Calculated properties

Q: What does HSE give for ordered LaIn0.75Ga0.25 (R-3m, no. 166)?
A: The volume is 29.9 Å^3/atom.

When unstrained AgAlO2 (P63/mmc) is measured, the volume is 11.09 Å³/atom (diffraction).
Task: estimate the CHGNet 0.3.0 (machine-learned potential) result for AgAlO2 (P63/mmc) (+0.75% biaxial strain in the (11-20) plane).
Answer: volume 11.5 Å^3/atom

In experiments on Rh (Fm-3m) at ambient pressure, the volume is 13.75 Å³/atom (diffraction).
Q: What does PET-OMAD-S (machine-learned potential) give for hcp metallic rhodium (P6_3/mmc, no. 194) (at 4 GPa)?
A: The volume is 13.3 Å^3/atom.

Task: estimate the GGA-PBEsol result for BeCu2SnSeS3 (P1, no. 1) (at 5 GPa).
Answer: volume 17.7 Å^3/atom

Task: estimate the HISS result for RhPt5 (P2/m).
Answer: volume 14.7 Å^3/atom

Task: estimate the GGA-PBEsol result for Na3Ba3P2Sb (P-62m, no. 189).
Answer: volume 29.4 Å^3/atom

Q: What does PET-OMAD-S (machine-learned potential) give for Pt4AsP6N (P1, no. 1)?
A: The volume is 15.1 Å^3/atom.

Task: estimate the WC result for AlSiP (P3m1, no. 156).
Answer: volume 20.8 Å^3/atom

Q: What does MACE-MPA-0 (machine-learned potential) give for CaIn2O4 (calcium indate) (Cmcm, no. 63)?
A: The volume is 13.1 Å^3/atom.

Q: What does HSE give for Nb2CuCS2 (P3m1, no. 156) (-1.5% biaxial strain in the (11-20) plane)?
A: The volume is 14.3 Å^3/atom.

Task: estimate the GAM result for Ni2CuAl3 (Cmmm, no. 65).
Answer: volume 12.5 Å^3/atom

Task: estimate the GGA-PBEsol result for Li2LaYTe4 (P2/m, no. 10).
Answer: volume 28.9 Å^3/atom

Task: estimate the PET-MAD-S 1.6 (machine-learned potential) result for ordered Mg0.5Hg0.5Te (P3m1, no. 156) (at 1 GPa).
Answer: volume 33.8 Å^3/atom

Q: What does r²SCAN give for Ag2CuRu (P4mm, no. 99)?
A: The volume is 14.8 Å^3/atom.

Task: estimate the GGA-PBEsol result for V2Mn (I4/mmm, no. 139) (-0.5% biaxial strain in the (110) plane).
Answer: volume 11.8 Å^3/atom

Q: What does GGA-PBEsol give for TaMo5Ir2 (P-4m2, no. 115)?
A: The volume is 15.3 Å^3/atom.

Task: estimate the PET-OMat-S (machine-learned potential) result for RbMoSeO6 (P312) (+3% uniaxial strain along [11-20]).
Answer: volume 16.5 Å^3/atom

Task: estimate the r²SCAN result for Cs2PbBrI3 (Immm, no. 71) (+0.8% biaxial strain in the (001) plane).
Answer: volume 52.3 Å^3/atom

Experiment gives GaN (P63mc) a volume of 11.52 Å³/atom (diffraction).
Q: What does GGA-PBEsol give for zinc-blende GaN (F-43m)?
A: The volume is 11.4 Å^3/atom.

In experiments on CuInS2 (I-42d), the volume is 21.04 Å³/atom (diffraction).
Q: What does PET-OMat-S (machine-learned potential) give for CuAu-ordered copper indium sulfide?
A: The volume is 21.7 Å^3/atom.

As measured, BaCd2Ge2 (I4/mmm) has a volume of 25.03 Å³/atom (298 K, diffraction).
Q: What does PET-OMat-S (machine-learned potential) give for BaCd2Ge2 (Fmmm, no. 69)?
A: The volume is 26.1 Å^3/atom.

Task: estimate the GGA-PBEsol result for Gd2ScInO (P4/mmm, no. 123) (remark: not the ground state; doubtful).
Answer: volume 20.3 Å^3/atom

Task: estimate the r²SCAN result for Sc2S2Te (Immm, no. 71) (+1.5% biaxial strain in the (100) plane).
Answer: volume 25.8 Å^3/atom

Q: What does SOGGA give for Hg3BeSeTe3 (Pmm2, no. 25)?
A: The volume is 29.3 Å^3/atom.